DFT results

| compound | symmetry | case | theory | remark | result | experiment |
|---|---|---|---|---|---|---|
| GeSiN₂O | Cm | biaxially strained by -1.5% in the (001) plane | CHGNet 0.3.0 (machine-learned potential) | - | volume 12.8 Å³/atom | - |
| Ru2PtAgAl4 | R-3m | - | SevenNet-0 (machine-learned potential) | - | formation energy -0.62 eV/atom | - |
| VTaO₅ | Pmn2₁ | biaxially strained by -0.8% in the (010) plane | PET-OMAD-S+D3(BJ) (machine-learned potential) | without LO-TO splitting | highest zone-center phonon 1026 cm-1 | - |
| GaInS₃ | R32 | - | AM05 | - | calculated band gap 0.28 eV | GaInS3 (P61): band gap = 2.73 eV (imaging spectroscopic ellipsometry) |
| Ga₃PAs₂ | Pmm2 | - | WC | - | energy relative to the Pmn21 order 0.391 meV/atom | - |
| Sn₂Pb₂Se₃S | I4/mmm | at 1 GPa | DFT (LDA) | - | volume 25.5 Å³/atom | - |
| SiGe | P6̄m2 | ε = +1.6% along [112̄0], all other strain components zero | DFT-PBE | - | energy relative to the unstrained cell 2.660 meV/atom; uniaxial stress, positive in tension 2.291 GPa | - |
| GaVO4 | Pmc21 | -2% biaxial strain in the (001) plane | DFT-PBE | - | energy relative to the unstrained cell 6.373 meV/atom; mean in-plane stress, positive in tension -4.269 GPa | - |
| Zr₃Si₃N₈ | R3̄m | +1% uniaxial strain parallel to [112̄0] | DFT-PBEsol | - | electron effective mass 0.50 m_e | - |
| V4GeSi7 | C2 | - | DFT-PBEsol | - | density 5.163 g/cm³; mean distance to the nearest neighbour 2.456 Å; lattice constant a 4.539 Å; lattice constant b 7.987 Å; lattice constant c 8.393 Å; β of the conventional cell 90.05 ° | - |
| barium calcium tungstate | I4/m | - | PBE0@PBE | - | calculated smallest direct gap 5.512 eV | optical gap = 3.6 eV (at room temperature, from the onset of optical absorption) |
| Nb₄Ta₂S₁₅ | Cm | - | SevenNet-l3i5 (machine-learned potential) | - | formation energy -0.69 eV/atom | - |
| AlYN₂ | R3m | - | DFT-PBE | - | lowest optical phonon at the zone centre (negative if imaginary) 134.9 cm⁻¹ | - |
| Nb₂TaCN₂ | C2/m | at 8 GPa | MACE-MPA-0 (machine-learned potential) | - | volume 10.9 Å³/atom | - |
| L12 CdPt₃ | - | - | DFT-PBE | - | density of states within about 0.2 eV of the Fermi level 1.023 states/eV per atom; mean Fermi velocity 3.846 10⁵ m/s | - |
| Sn₃S₂Se₄ | R3 | - | PBE+D3(BJ) | - | volume 24.6 Å³/atom | - |
| Al₂GaInO₆ | Cm | - | HSE06@PBE | - | calculated band gap 4.39 eV | - |
| BiAu₂ | Fd3̄m | at 1.5 GPa | DFT-PBE | - | density of states within about 0.2 eV of the Fermi level 0.227 states/eV per atom | - |
| MnGeO₄ | Cmmm | (001) in-plane biaxial strain of +2%, no out-of-plane cell relaxation | DFT-PBE | - | mean distance to the nearest neighbour 1.901 Å; shortest distance from Ge to its first shell of neighbours 1.901 Å; longest distance from Ge to its first shell of neighbours 2.003 Å | - |
| Zr₄CAs₄ | I4/mmm | biaxially strained by -3.6% in the (001) plane | DFT-PBE | - | lowest optical phonon at the zone centre (negative if imaginary) -74.21 cm⁻¹ | - |
| Zr2CN | P4/mmm | - | LAK | - | density of states within about 0.2 eV of the Fermi level 0.227 states/eV per atom; mean Fermi velocity 8.834 10⁵ m/s | - |
| ideal β-cristobalite GeO2 | Fd-3m | - | rigid-ion Morse (force field) | - | shear modulus (Hill average) 33.35 GPa; Young's modulus (Hill average) 91.37 GPa; elastic constant C11 140.1 GPa; elastic constant C12 105.3 GPa; elastic constant C44 51.42 GPa | GeO2 (amorphous, vitreous): shear modulus = 18.1 GPa (298 K), Young's modulus = 43.3 GPa (298 K) |
| BiYO2Te | I4mm | +2.4% uniaxial strain along [100], other dimensions held | PBE+D3(BJ) | - | energy relative to the unstrained cell 5.277 meV/atom; uniaxial stress, positive in tension 3.761 GPa | - |
| Pd2In3 | P-3m1 | on the lattice of Ni2In3 | DFT-PBEsol | - | calculated band gap 0.00 eV | - |
| Pt2Ni2GeSi | P-6m2 | - | DFT-PBE | - | volume 13.3 Å³/atom | - |
| Co₇Sm₃C₂ | P6₃/mmc | - | DFT-PBE | - | lattice constant a 5.103 Å; lattice constant c 14.01 Å | - |
| FeBrCl | - | nanosheet | DFT-PBEsol | - | magnetic moment 1.33 μB/atom | - |
| Co₇PtSi₄ | Pmm2 | - | DFT-PBE | doubtful: it includes the strain energy of another functional's geometry | formation energy -0.34 eV/atom | - |
| In₄N₃Cl₃ | Cm | biaxially strained by -0.5% in the (001) plane | DFT-PBEsol | - | longest distance from Cl to its first shell of neighbours 2.817 Å; strain normal to the (001) plane 0.664 % | - |
| InGaP2 | P3m1 | -0.8% biaxial strain in the (0001) plane | PW91 | - | calculated smallest direct gap 0.447 eV | unstrained InGaP2 (alloy, F-43m): band gap = 1.9 eV (295 K) |
| HfSi4C5 | R3m | - | GFN1-xTB (tight binding) | without LO-TO splitting | highest zone-center phonon 852 cm-1 | - |
| Nb₂W | P3̄m1 | - | RPBE | - | density of states within about 0.2 eV of the Fermi level 0.948 states/eV per atom; mean Fermi velocity 4.796 10⁵ m/s | - |